DFT results

| Compound | Method | Volume [Å^3/atom] | lab value |
|---|---|---|---|
| rock salt ScS | PET-OMAD-S (machine-learned potential) | 17.0 | volume 17.23 Å³/atom (diffraction) |